Ca2SiS4 (space group Pnma) | r²SCAN | second-order elastic constant C11: 56.5 GPa | second-order elastic constant C12: 35.3 GPa | second-order elastic constant C13: 31.2 GPa | second-order elastic constant C22: 70.0 GPa | second-order elastic constant C23: 34.4 GPa | second-order elastic constant C33: 93.3 GPa
monoclinic intermetallic V2Pd3Pt4 (space group #12) | r²SCAN | net magnetic moment μ: 0.00 μ_B/atom
3R-WS2 (space group R3m) | r²SCAN+rVV10 | hole eff. mass (ab plane): 0.64 mₑ | c-axis hole effective mass: 0.74 mₑ; vs lab value: WS2 (single layer, P63/mmc): hole mass = 0.4 m_e (monolayer, film, 110 K, ARPES); WS2 (single-layer 2H, P63/mmc): hole mass = 0.45 m_e (monolayer, doped, 85 K, ARPES)
tetragonal copper magnesium indium fluoride CuMgInF6 (space group #102) | r²SCAN | absorption cross section per unit volume of a small sphere in water from 400 to 700 nm: 3.0 μm²/μm³ | absorption cross section per unit volume of a small sphere in water from 700 to 1350 nm: 2.7 μm²/μm³
triclinic CdSb6S8I4 (space group #2) | r²SCAN+rVV10 shifted to the HSE06 gap | n(589 nm) at 51° from the a axis: 2.98 | n(589 nm) at 49° from the a axis: 3.40 | refractive index n for 589 nm light polarised at 38° to the c axis: 3.61
cubic copper nickel selenide CuNi5Se8 (space group #216) | r²SCAN | EFG tensor eigenvalue Vzz for Cu: 0.00 ×10²¹ V/m²
tetragonal intermetallic Ti2CoGa2 (space group #141) | r²SCAN | minimum titanium–cobalt bond distance d_min: 2.42 Å | minimum cobalt–gallium bond distance d_min: 2.47 Å
tetragonal Al2RhNiCo2Mn2 (space group #115) | r²SCAN | bare plasma frequency ωpl: 3.72 eV | Fermi velocity vF (rms): 4.66 ×10⁵ m/s | electrical resistivity times electron MFP: 17.7 ×10⁻¹⁶ Ω m² | minimum plasma energy ħω_p: 3.64 eV | maximum Drude plasma frequency: 3.76 eV | ρ × λ (best axis): 17.4 ×10⁻¹⁶ Ω m²
ReB2-type RuB2 (space group P63/mmc) | r²SCAN (remark: metallic, and in good metals electrons carry most of the heat) | Wiedemann–Franz electronic thermal conductivity at 300 K: 21 W/m-K | Pugh's ductility index (B/G): 1.64 | speed of sound (longitudinal): 8.60 km s⁻¹ | transverse sound velocity: 4.99 km s⁻¹ | average elastic wave velocity vm: 5.54 km s⁻¹ | θ_Debye: 797 K | glass limit of κ_lat: 2.4 W/m-K; vs lab value: RuB2 (orthorhombic, Pmmn): Debye temperature = 701 K (ceramic, calorimetric, heat capacity)
tetragonal intermetallic Mg5Pt2AgIn2 (space group #127) | r²SCAN | mean atoms-in-molecules (AIM) charge on Mg: 1.50 e | mean atoms-in-molecules (AIM) charge on Pt: -2.59 e | mean atoms-in-molecules (AIM) charge on Ag: -1.83 e | mean atoms-in-molecules (AIM) charge on In: -0.26 e
tetragonal intermetallic PdZn8 (space group #139) | r²SCAN | absorption cross section per unit volume of a small sphere in water from 400 to 700 nm: 12 μm²/μm³ | absorption cross section per unit volume of a small sphere in water from 700 to 1350 nm: 2.2 μm²/μm³
orthorhombic barium tin oxide Ba3SnO (space group #74) | r²SCAN+rVV10 | second-order elastic constant C11: 81.2 GPa | second-order elastic constant C12: 23.9 GPa | second-order elastic constant C13: 22.5 GPa | second-order elastic constant C22: 77.3 GPa | second-order elastic constant C23: 25.9 GPa | second-order elastic constant C33: 77.5 GPa
tetragonal intermetallic Y5Au4In (space group #123) | r²SCAN | second-order elastic constant C11: 123 GPa | second-order elastic constant C12: 66.6 GPa | second-order elastic constant C13: 68.0 GPa | second-order elastic constant C33: 116 GPa | second-order elastic constant C44: 37.6 GPa | second-order elastic constant C66: 37.7 GPa
orthorhombic intermetallic V3Rh (space group #63) | r²SCAN | width of the energy range where the principal components of Re ε differ in sign: 0.00 eV | mean imaginary dielectric constant ε₂ due to interband transitions at wavelengths of 800 to 2500 nm: 79
triclinic C10H4O2S4 (space group #2) | r²SCAN+rVV10 | ⟨V_Bader⟩(C): 9.5 Å³ | ⟨V_Bader⟩(H): 6.1 Å³ | ⟨V_Bader⟩(O): 18.1 Å³ | ⟨V_Bader⟩(S): 24.0 Å³
tetragonal cesium thallium osmium oxide CsTlOsO4 (space group #82) | r²SCAN | Eg (r2SCAN, no SOC): 1.55 eV
monoclinic potassium lithium thallium chloride K2LiTl3Cl6 (space group #12) | r²SCAN+rVV10 | hull distance: 48 meV atom⁻¹ | cohesive energy of the solid: 3.21 eV/atom | ρ: 4.44 g/cc | formation energy with SOC: -1.633 eV/atom
BaCaSn2 (space group Cmcm) | r²SCAN | real part ε1 of the complex permittivity for 633 nm light: 12 | imaginary relative permittivity (2nk) at 633 nm: 19
Cs2NiAs2 (space group Cmcm) | r²SCAN+rVV10 | enthalpy of formation: -0.56 eV/atom
triclinic ZrTlPS5 (space group #2) | r²SCAN+rVV10 | effective electron mass along a direction 4° from [010]: 0.53 mₑ | electron effective mass along a direction 14° from [10−1]: 4.5 mₑ | electron effective mass at 21° from the normal to the bc plane: 7.9 mₑ
tetragonal intermetallic ScRh4 (space group #87) | r²SCAN | bare plasma frequency ωpl: 3.94 eV | Fermi velocity vF (rms): 3.02 ×10⁵ m/s | electrical resistivity times electron MFP: 10.6 ×10⁻¹⁶ Ω m² | minimum plasma energy ħω_p: 3.58 eV | maximum Drude plasma frequency: 4.59 eV | ρ × λ (best axis): 8.01 ×10⁻¹⁶ Ω m²
orthorhombic Fe5O4F8 (space group #65) | r²SCAN+U | net magnetic moment μ: 0.24 μ_B/atom
cubic bismuth arsenide (space group #225) | r²SCAN+rVV10 | real part ε1 of the complex permittivity for 633 nm light: -52 | imaginary relative permittivity (2nk) at 633 nm: 13
orthorhombic intermetallic ErAu (space group #63) | r²SCAN | real part ε1 of the complex permittivity for 633 nm light: -10 | imaginary relative permittivity (2nk) at 633 nm: 16
BaPbHgO2I2 (space group Cm) | r²SCAN+rVV10 | Hg 5d orbital occupancy per atom: 9.7 | centre of gravity of the occupied Hg 5d states with respect to the top of the valence band: -5.94 eV | O 2p orbital occupancy per atom: 5.1 | centre of gravity of the occupied O 2p states with respect to the top of the valence band: -2.26 eV | I 5p orbital occupancy per atom: 5.6 | centre of gravity of the occupied I 5p states with respect to the top of the valence band: -1.30 eV
Y2Pt9Al16 (space group Immm) | r²SCAN | density of states at the Fermi level with spin-orbit coupling: 0.25 per eV per atom | SOC-corrected cohesive energy: 5.20 eV/atom
La5Sn2P2 (space group Cmce) | r²SCAN+rVV10 | free-carrier plasma energy without interband screening: 1.76 eV | minimum unscreened plasma energy over polarizations: 1.57 eV | lowest volume plasmon energy Ep: 13.56 eV | percentage of solar radiation absorbed by an opaque slab: 55 % | light transmittance τv of a 10 nm layer: 35 % | width of the energy range where the principal components of Re ε differ in sign: 0.00 eV
monoclinic sodium thallium protactinium sulfide NaTl2PaS4 (space group #10) | r²SCAN+rVV10 | ⟨V_Bader⟩(Na): 9.0 Å³ | ⟨V_Bader⟩(Tl): 29.8 Å³ | ⟨V_Bader⟩(Pa): 19.0 Å³ | ⟨V_Bader⟩(S): 29.9 Å³
Sc6AuZn5 (space group Cmmm) | r²SCAN | mean atoms-in-molecules (AIM) charge on Sc: 1.49 e | mean atoms-in-molecules (AIM) charge on Au: -2.16 e | mean atoms-in-molecules (AIM) charge on Zn: -1.35 e
TiV5Sb2 (space group P-4m2) | r²SCAN | density of states at the Fermi level with spin-orbit coupling: 0.88 per eV per atom
orthorhombic intermetallic Cu3Au3Al2 (space group #47) | r²SCAN | free-carrier plasma energy without interband screening: 8.04 eV | minimum unscreened plasma energy over polarizations: 7.80 eV | lowest volume plasmon energy Ep: 15.80 eV | localized surface plasmon resonance quality factor −ε1/ε2 at 633 nm: 0.83 | percentage of solar radiation absorbed by an opaque slab: 25 % | light transmittance τv of a 10 nm layer: 36 %
cubic intermetallic Y2MnGa6 (space group #225) | r²SCAN | EFG tensor eigenvalue Vzz for Y: 0.00 ×10²¹ V/m² | EFG tensor eigenvalue Vzz for Mn: 0.00 ×10²¹ V/m² | EFG tensor eigenvalue Vzz for Ga: -1.45 ×10²¹ V/m² | asymmetry parameter of the electric field gradient at Ga: 0.00 | Ga NQCC (absolute value): 5.98 MHz | highest-frequency Ga NQR line: 2.99 MHz